{"compound": "B₂Nb₃", "space_group": "P4/mbm, no. 127", "method": "MACE-MPA-0 (machine-learned potential)", "formation energy from the elements [eV per atom]": -0.65}
{"compound": "Br₂Cl₃Na₅", "space_group": "C2/m, no. 12", "method": "PET-MAD-S 1.6 (machine-learned potential)", "formation energy from the elements [eV per atom]": -2.02}
{"compound": "Ba₃H₆N₂Se₁₂Sr", "space_group": "P-6, no. 174", "method": "PET-OMat-S+D3(BJ) (machine-learned potential)", "formation energy from the elements [eV per atom]": -0.51}
{"compound": "orthorhombic MgSiN2", "space_group": "Pna21", "method": "DFT (PBE)", "remark": "doubtful: it includes the strain energy of another functional's geometry", "formation energy from the elements [eV per atom]": -1.18}
{"compound": "Zn2InGa3O8", "space_group": "Cm", "method": "MACE-MPA-0+D3(BJ) (machine-learned potential)", "formation energy from the elements [eV per atom]": -1.87}
{"compound": "rosiaite-type strontium metaantimonate", "method": "r2SCAN+rVV10", "formation energy from the elements [eV per atom]": -2.14}
{"compound": "CGa₄O₄", "space_group": "Cmc2₁, no. 36", "method": "r2SCAN meta-GGA", "remark": "doubtful: it includes the strain energy of another functional's geometry", "formation energy from the elements [eV per atom]": -1.46}
{"compound": "AlCd", "space_group": "R-3m, no. 166", "method": "PBEsol+D3(BJ)", "remark": "doubtful: it includes the strain energy of another functional's geometry", "formation energy from the elements [eV per atom]": 0.12}
{"compound": "Br₆GdY", "space_group": "C2, no. 5", "method": "SevenNet-0 (machine-learned potential)", "remark": "doubtful: it includes the strain energy of another functional's geometry", "formation energy from the elements [eV per atom]": -2.04}
{"compound": "Cd₈HgS₂Se₁₀Zn₃", "space_group": "P1, no. 1", "method": "r2SCAN meta-GGA", "formation energy from the elements [eV per atom]": -0.74}
{"compound": "InAlPAs", "space_group": "R3m", "method": "DFT (PBEsol)", "formation energy from the elements [eV per atom]": -0.32}
{"compound": "strontium metaplumbate", "space_group": "Cmcm, no. 63", "method": "DFT (PBE)", "formation energy from the elements [eV per atom]": -1.70, "experiment": "SrPbO3 (Pnma): formation enthalpy = -949.4 kJ/mol, or -1.968 eV/atom (powder, 298.15 K, isoperibol solution calorimetry in 6M HCl)"}
{"compound": "Li8Ag4BiSb3", "space_group": "P-43m", "method": "AM05", "remark": "doubtful: it includes the strain energy of another functional's geometry", "formation energy from the elements [eV per atom]": -0.42}
{"compound": "BiGeSbSe₄", "space_group": "R3m, no. 160", "method": "DFT-LDA", "formation energy from the elements [eV per atom]": -0.24}
{"compound": "Li2BaSi", "space_group": "Pmmn", "method": "MACE-MPA-0 (machine-learned potential)", "formation energy from the elements [eV per atom]": -0.28}
{"compound": "GaO₃Sc", "space_group": "R32, no. 155", "method": "r2SCAN meta-GGA", "formation energy from the elements [eV per atom]": -2.91}
{"compound": "In₂SSe", "space_group": "R3m, no. 160", "system": "atomically thin sheet, thickness 1 layer", "method": "PBE+D3(BJ)", "formation energy from the elements [eV per atom]": -0.48}
{"compound": "Ge3Si", "space_group": "R3m", "method": "MS2", "remark": "doubtful: it includes the strain energy of another functional's geometry", "formation energy from the elements [eV per atom]": 0.03}
{"compound": "Ge₂PbSn", "space_group": "Pm, no. 6", "method": "DFT-LDA", "formation energy from the elements [eV per atom]": 0.16}
{"compound": "BaCl₂F₂Sr", "space_group": "Imma, no. 74", "method": "PBE+D3(BJ)", "remark": "doubtful: it includes the strain energy of another functional's geometry", "formation energy from the elements [eV per atom]": -3.39}
{"compound": "PdPt₄Sr", "space_group": "P-6m2, no. 187", "method": "DFT (PBEsol)", "formation energy from the elements [eV per atom]": -0.49}
{"compound": "C₃Ge₃Si₅Sn", "space_group": "Pm, no. 6", "method": "PET-MAD-S 1.6 (machine-learned potential)", "formation energy from the elements [eV per atom]": 0.30}
{"compound": "WMoS4", "system": "sheet", "method": "revPBE", "formation energy from the elements [eV per atom]": -0.85}
{"compound": "AlAs₂Ga₂P", "space_group": "P3m1, no. 156", "method": "PET-OMAD-S (machine-learned potential)", "formation energy from the elements [eV per atom]": -0.38}